Simulation summary

cubic BN
functional: r²SCAN0
electronic permittivity: 4.30
measured: electronic permittivity = 4.5

D022 TiAl3
functional: optB88-vdW
formation energy: -0.40 eV/atom
measured: formation enthalpy = -35 kcal/mol (298 K)

Ru2VSi (Fm-3m)
functional: r²SCAN+rVV10
spin moment of V: 0.93 μB

β-RuP4 (P-1), on the r2SCAN structure
functional: PBEsol with ACBN0's U's
theoretical band gap: 1.42 eV
measured: band gap = 0.64 eV (h, triclinic, powder, 400 to 550 K, thermal gap, twice the resistivity activation energy, resistivity vs temperature)

Ca(OH)2 (P-3m1)
functional: RPBE
remark: without LO-TO splitting
highest zone-center phonon frequency: 3748 cm-1
measured: highest zone-centre phonon = 3645 cm⁻¹ (brucite type, powder, infrared spectroscopy)

alpha-MoO3
functional: HSEsol
volume: 13.5 Å³/atom
measured: volume = 12.68 Å³/atom (293 K, diffraction)

LuIr2 (Fd-3m)
functional: r²SCAN
volume: 17.4 Å³/atom
measured: volume = 17.30 Å³/atom (diffraction)

NaCaB5O6(OH)6·5H2O (P-1)
functional: r²SCAN
volume: 8.4 Å³/atom
measured: volume = 8.61 Å³/atom (diffraction)

L12 LuPd3
functional: MS2
lattice constant a: 4.029 Å
measured: a = 4.036 Å (diffraction)

spinel ZnMn2O4
functional: vdW-DF2
theoretical band gap: 0.97 eV
measured: band gap = 1.7 eV (spinel, p-type)

B1 YN
functional: revPBE
volume: 15.0 Å³/atom
measured: volume = 14.50 Å³/atom (diffraction)

rock-salt MgO
functional: BEEF-vdW
isotropic shear modulus: 118 GPa
isotropic Young's modulus: 279 GPa
isotropic Poisson's ratio: 0.185
elastic constant C11: 264 GPa
elastic constant C12: 89.9 GPa
elastic constant C13: 89.9 GPa
measured: shear modulus = 129 GPa (treated as isotropic solid), Young's modulus = 305 GPa (ceramic), Poisson's ratio = 0.183 (rock salt, 300 K, Hill average from single-crystal constants, ultrasonic pulse), C11 = 294 GPa (periclase, single crystal, 298 K, adiabatic), C12 = 95.1 GPa (293 K)